Computed values

Compound; Symmetry; Case; experiment; Functional; Result
Ag5HgSn2; Pm; As substituting for Sn (site 1 of 2), 1 in 8; -; DFT-r2SCAN; "unit-cell edge length a 5.364 Å; cell length b 4.802 Å; unit-cell edge length c 6.077 Å; mean dopant-site bond length (CN = 12) 3.019 Å; change in average atomic volume -0.594 %"
elpasolite GaKRb2F6; -; Cs substitutional on K (Cs_K), sublattice concentration 1/4; -; DFT-PBE; "unit-cell edge length a 9.111 Å; mean dopant-site bond length (CN = 6) 2.674 Å; change in average atomic volume 4.648 %"
rhombohedral TiHf3N4; R-3m; S substitutional on N (S_N) (next to 6 Hf), sublattice concentration 1/16; -; DFT-PBE; "unit-cell edge length a 3.200 Å; unit-cell edge length c 31.23 Å; mean dopant-site bond length (CN = 6) 2.455 Å; change in average atomic volume 3.140 %"
fluorite-type Ga2Pt; -; Au substitutional on Pt (Au_Pt), sublattice concentration 1/8; -; DFT-r2SCAN; "unit-cell edge length a 5.953 Å; mean dopant-site bond length (CN = 8) 2.639 Å; change in average atomic volume 0.978 %"
rocksalt HfC; -; -; a = 4.64 Å (powder, X-ray diffraction), density = 12.67 g/cm³ (NaCl type, X-ray density); DFT (LDA); "unit-cell edge length a 4.578 Å; density ρ 13.18 g/cm3; ⟨d_NN⟩ 2.289 Å; mean C–neighbor distance (6 nearest neighbors) 2.289 Å"
monoclinic V2CdO6; C2/m; -; a = 9.37, c = 6.955 Å (powder X-ray diffraction, on the paper's own axes), density = 4.28 g/cm³; DFT-r2SCAN; "unit-cell edge length a 9.883 Å; cell length b 3.601 Å; unit-cell edge length c 7.082 Å; density ρ 4.200 g/cm3; ⟨d_NN⟩ 1.771 Å; conventional unit-cell parameter β 103.2 °"
InGaAlN3; Cm; -; -; DFT-PBE; "unit-cell edge length a 12.23 Å; cell length b 3.293 Å; unit-cell edge length c 7.855 Å"
PtS2; -; sheet; -; DFT-PBEsol; "unit-cell edge length a 3.534 Å; ⟨d_NN⟩ 2.378 Å; z_max − z_min of the atomic positions 2.442 Å; mean S–neighbor distance (3 nearest neighbors) 2.378 Å"